{"compound": "FePt4PdSb", "space_group": "P4/mmm", "method": "PBEsol", "density of states N(E) averaged over approximately EF ± 0.4 eV [states/eV per atom]": 0.602, "maximum site-projected spin moment [Bohr magnetons]": 3.294}
{"compound": "cubic HfCrRuAl", "space_group": "F-43m, no. 216", "system": "moments at tetrahedral angles", "method": "PBEsol", "⟨dNN⟩ [Å]": 2.696}
{"compound": "CrAu3", "space_group": "Pm-3m", "method": "PET-OMat-S (machine-learned potential)", "incompressibility [GPa]": 118}
{"compound": "WNi4Al3", "space_group": "I4/mmm", "method": "PET-OMat-S (machine-learned potential)", "single-crystal elastic constant C44 [GPa]": 97.67, "Hill-averaged Poisson ratio": 0.326, "polycrystalline longitudinal elastic wave velocity vl [km/s]": 5.682, "transverse elastic wave velocity in the polycrystal [km/s]": 2.889, "θD from the mean sound velocity [K]": 414.4}
{"compound": "orthorhombic AgNCO", "space_group": "Cmcm, no. 63", "system": "pressurized to 4 GPa", "method": "HSE06+D3", "calculated Eg (direct) [eV]": 3.452}
{"compound": "trigonal Ga2PSb", "space_group": "P3m1, no. 156", "system": "P3m1 chemical order, 38% hetero-pairs", "method": "PBEsol", "relative energy vs. the P3m1 ordering with 25% heteroatomic pairs [meV/atom]": 1.963}
{"compound": "rhombohedral V3Mn3Sb2", "space_group": "R32, no. 155", "method": "RPA@r2SCAN", "formation energy [eV per atom]": -0.12}
{"compound": "monoclinic Ni3CoPt4", "space_group": "C2/m, no. 12", "method": "EAM (force field)", "remark": "without LO-TO splitting", "highest-frequency Γ mode without LO–TO splitting [1/cm]": 245}
{"compound": "rhombohedral Mg4Zn3O7", "space_group": "R3m, no. 160", "system": "-4.5% (11-20) biaxial strain, out-of-plane dimension fixed", "method": "r2SCAN", "electron effective mass [m_0]": 0.41}
{"compound": "Ni3Pd3Ga2", "space_group": "Pmmm", "method": "PBEsol", "lowest optical phonon frequency at Γ (imaginary shown as negative) [1/cm]": 92.81}
{"compound": "orthorhombic InGaS3", "space_group": "Cmc21, no. 36", "method": "r2SCAN+rVV10", "calculated Eg (direct) [eV]": 2.395, "lab value": "InGaS3 (P61): band gap 2.73 eV (imaging spectroscopic ellipsometry)"}
{"compound": "rhombohedral In4NPSb2", "space_group": "R3m, no. 160", "system": "(0001) plane strained biaxially by +3%", "method": "MACE-MPA-0 (machine-learned potential)", "mean atomic volume [A^3/atom]": 29.1}